{"compound": "LaYO₃", "space_group": "P3m1", "system": "-1.5% isotropic strain within the (0001) plane", "method": "GGA-PBEsol", "remark": "without LO-TO splitting", "maximum zone-center phonon frequency (no LO-TO splitting) [1/cm]": 491}
{"compound": "Ag₂HgGeTe₄", "space_group": "I4̄2m", "system": "+1% isotropic strain within the (100) plane", "method": "r²SCAN", "remark": "without LO-TO splitting", "maximum zone-center phonon frequency (no LO-TO splitting) [1/cm]": 217}
{"compound": "Ti₂HfC", "space_group": "P6₃/mmc", "method": "GGA-PBEsol", "remark": "without LO-TO splitting", "maximum zone-center phonon frequency (no LO-TO splitting) [1/cm]": 629}
{"compound": "chalcopyrite LiInS2", "space_group": "I-42d", "experimental value": "LiInS2 (Pna21): highest zone-centre phonon = 400.4 cm⁻¹ (single crystal, polarized infrared reflectivity fit)", "method": "r²SCAN", "remark": "without LO-TO splitting", "maximum zone-center phonon frequency (no LO-TO splitting) [1/cm]": 373}
{"compound": "perovskite Ti₃AlC", "system": "ε = +2.25% along [110], all other strain components zero", "method": "SevenNet-l3i5 (machine-learned potential)", "remark": "without LO-TO splitting", "maximum zone-center phonon frequency (no LO-TO splitting) [1/cm]": 585}
{"compound": "Co3N", "space_group": "P-6m2", "method": "r²SCAN", "remark": "without LO-TO splitting", "maximum zone-center phonon frequency (no LO-TO splitting) [1/cm]": 555}
{"compound": "NiInBi", "space_group": "P63mc", "method": "GGA-PBEsol", "remark": "without LO-TO splitting", "maximum zone-center phonon frequency (no LO-TO splitting) [1/cm]": 186}
{"compound": "BaHgSe₂", "space_group": "Amm2", "system": "ε_[100] = -1%, uniaxial", "method": "GGA-PBEsol", "remark": "without LO-TO splitting", "maximum zone-center phonon frequency (no LO-TO splitting) [1/cm]": 231}
{"compound": "Ca₂InGaP₂", "space_group": "P4mm", "system": "at 3 GPa", "method": "GGA-PBEsol", "remark": "without LO-TO splitting", "maximum zone-center phonon frequency (no LO-TO splitting) [1/cm]": 366}
{"compound": "Zr₃NiCu₂Al₃", "space_group": "P6̄2m", "method": "EAM (force field)", "remark": "without LO-TO splitting", "maximum zone-center phonon frequency (no LO-TO splitting) [1/cm]": 348}
{"compound": "In₃TiRh₄", "space_group": "P4/mmm", "method": "GGA-PBEsol", "remark": "without LO-TO splitting", "maximum zone-center phonon frequency (no LO-TO splitting) [1/cm]": 236}
{"compound": "rock-salt InAs", "space_group": "Fm-3m", "system": "-4.5% uniaxial strain along [110], other dimensions held", "experimental value": "unstrained InAs (F-43m): highest zone-centre phonon = 214.8 cm⁻¹", "method": "PET-MAD-S 1.6 (machine-learned potential)", "remark": "without LO-TO splitting", "maximum zone-center phonon frequency (no LO-TO splitting) [1/cm]": 147}
{"compound": "ZrVI₆", "space_group": "P3̄1m", "system": "at 8 GPa", "method": "r2SCAN+D3(BJ)", "remark": "not the ground state; without LO-TO splitting", "maximum zone-center phonon frequency (no LO-TO splitting) [1/cm]": 248}
{"compound": "Tl2O2ClI", "space_group": "Pmm2", "method": "rVV10", "remark": "without LO-TO splitting", "maximum zone-center phonon frequency (no LO-TO splitting) [1/cm]": 509}
{"compound": "ScIn₂AlN₄", "space_group": "R3̄m", "method": "vdW-DF-cx", "remark": "without LO-TO splitting", "maximum zone-center phonon frequency (no LO-TO splitting) [1/cm]": 630}
{"compound": "α-ZnP₂", "space_group": "P4₃2₁2", "system": "ε_[001] = -2.25%, uniaxial", "method": "r²SCAN", "remark": "without LO-TO splitting", "maximum zone-center phonon frequency (no LO-TO splitting) [1/cm]": 486}